Within PET-OMat-S (machine-learned potential), Ta2CrMoP4 [Pm] is found to have a cell volume per atom of 15.0 Å³ per atom.

Se [C2/m] (at 1 GPa) was studied in r²SCAN (remark: doubtful), where its density of states within about 0.2 eV of the Fermi energy equals 0.126 states/eV per atom.

A sheet of SnGeSb4Te8 was studied in r²SCAN (remark: doubtful), where its conduction band minimum below the vacuum level equals 4.86 eV.

Bi2V4O9 [Pbam] was studied in r²SCAN, where its net spin moment equals 0.53 μB/atom.

Within PBE+D3(BJ), arsenolamprite (As) (-1.5% uniaxial strain parallel to [001]) is found to have a density of states within about 0.2 eV of the Fermi energy of 0.092 states/eV per atom, a strain energy of 0.508 meV/atom and a longitudinal stress in uniaxial tension (+) or compression (−) of -0.513 GPa.

Within LAK, GeSiO4 [P312] is found to have a direction-averaged hole mass m_h (harmonic mean) of 2.141 m_e.

Within GGA-PBE, Ga4AsSb3 [Amm2] (+1% uniaxial strain parallel to [010]) is found to have a strain energy of 0.704 meV/atom and a longitudinal stress in uniaxial tension (+) or compression (−) of 0.786 GPa.

In2TeSe [P6_3mc] was studied in rSCAN (remark: doubtful: it includes the strain energy of another functional's geometry), where its heat of formation equals -0.55 eV atom⁻¹.

Cd2SnF6 [Cmmm] was studied in PET-MAD-S 1.6 (machine-learned potential), where its G_VRH equals 27.79 GPa, its polycrystalline Young's modulus (Hill) equals 76.16 GPa, its largest normal-mode wavenumber at the simulation cell's Brillouin-zone center equals 375.6 cm-1, its configurational energy (I4/mmm ordering taken as zero) equals -0.995 meV/atom, its Hill-averaged Poisson ratio equals 0.370 and its polycrystalline P-wave velocity equals 4.732 km/s.

Within PBE+D3(BJ), PtHfS4 [P2/m] (+1.6% (001) biaxial strain) is found to have a direction-averaged hole mass m_h (harmonic mean) of 0.590 m_e, a strain energy of 3.395 meV/atom and an average in-plane stress (σ_xx + σ_yy)/2 (tensile > 0) of 1.676 GPa.

WNbS3Te [Pm] was studied in optB88-vdW (remark: doubtful: it includes the strain energy of another functional's geometry), where its heat of formation equals -0.86 eV atom⁻¹.

Within SCAN, TiTaC2 [P-6m2] is found to have a density of states within about 0.2 eV of the Fermi energy of 0.285 states/eV per atom and a Fermi velocity averaged over the Fermi surface of 6.153 10⁵ m/s.

Within revPBE+SOC, Hg3SeTe2 [P-3m1] (remark: doubtful) is found to have a density of states within about 0.2 eV of the Fermi energy of 0.499 states/eV per atom.

Within GGA-PBEsol, Ti2SiGeO8 [Imm2] (in the Sn2SiGeO8 lattice) is found to have an electron effective mass m* of 0.94 m_e.

Within vdW-DF-cx, InAl2 [Cmcm] is found to have a density of states within about 0.2 eV of the Fermi energy of 0.425 states/eV per atom.

Within PET-OMat-S (machine-learned potential), hexagonal-diamond Ge (+1.2% (10-10) biaxial strain) is found to have a cell volume per atom of 24.4 Å³ per atom. Experimentally, unstrained Ge (Fd-3m) has a volume of 22.64 Å³/atom (298 K, diffraction).